Simulation summary

| crystal | space group | system | theory | remark | result | experiment |
|---|---|---|---|---|---|---|
| B2 CuPd | - | - | r²SCAN | - | average volume per atom 13.2 Å³ per atom | volume = 13.34 Å³/atom (diffraction) |
| Y6Al3O (yttrium aluminum oxide) | Cmc2_1 | - | r2SCAN+rVV10 | - | elongation of the equilibrium crystal shape 1.02; flatness of the minimum-surface-energy crystal shape 1.05; surface area fraction of the dominant form on the equilibrium crystal shape 19 %; weighted surface energy of the Wulff shape 1.218 J m-2; formation energy of a 5-nanometer particle -0.628 eV atom⁻¹; sphericity Ψ of the equilibrium particle shape 0.97 | - |
| Hf3CS3 | P21/m | (001) surface | r²SCAN | - | surface energy 0.35 J m-2 | - |
| KBaNbS4 (potassium barium niobium sulfide) | Pnma | - | r2SCAN+rVV10 | - | volumetric mass density 3.30 g/cc; energy relative to competing phases -30 meV per atom; energy of cohesion 4.86 eV atom⁻¹ | - |
| CdI2-type silicon(IV) sulfide | P-3m1 | Zn_{i} center | the study of a defect (r2SCAN+rVV10, against HSE06's band edges) | - | defect formation energy at mid-gap under the most favorable growth conditions 0.50 eV; formation energy of the interstitial with the Fermi level at midgap, referenced to the pure element -0.61 eV | - |
| Ho2Ni3Si5 (holmium nickel silicide) | Ibam | (101) slab | r²SCAN | - | E_ads(O) from r2SCAN -1.32 eV; E_ads(C) from r2SCAN 2.08 eV; E_ads(C) − E_ads(O) (r2SCAN) 3.40 eV | - |
| TiCoB3 (titanium cobalt boride) | Cmcm | - | r²SCAN | - | magnetic moment per atom 0.00 Bohr magnetons per atom | - |
| Co5Si3 (cobalt silicide) | P6_3/mcm | - | r²SCAN | - | shear modulus G 88 GPa; tensile modulus 229 GPa | - |
| TaV5C6 | C2/m | - | GGA-PBEsol | - | B0 326 GPa | - |
| La3PtCl3 (lanthanum platinum chloride) | I4_132 | (110) slab | RPBE | on (110), C next to La, H to La and Pt | Ea(CH4(g) dissociative adsorption, RPBE) 0.927 eV; RPBE transition-state energy for CH4 dissociation 0.93 eV; DFT-RPBE energy of side-by-side CH4 dissociation products 0.10 eV | - |
| Mg3TeO6 (magnesium orthotellurate) | R-3 | gap: HSE06, wavelength: 589, thickness: 500 | r2SCAN with independent particles and HSE06's gap, at long wavelengths | - | n(0) (IPA) 1.74; independent-particle birefringence Δn in the long-wavelength limit 0.003 | - |
| ordered inverse spinel magnesium indate(001) slab | P4_122 | against: water | r2SCAN+rVV10 | about 0.4 eV more on a face of like energy | semi-local DFT ionization potential (IP) 6.45 eV; depth of the conduction band minimum below the vacuum level in semilocal DFT 4.36 eV | - |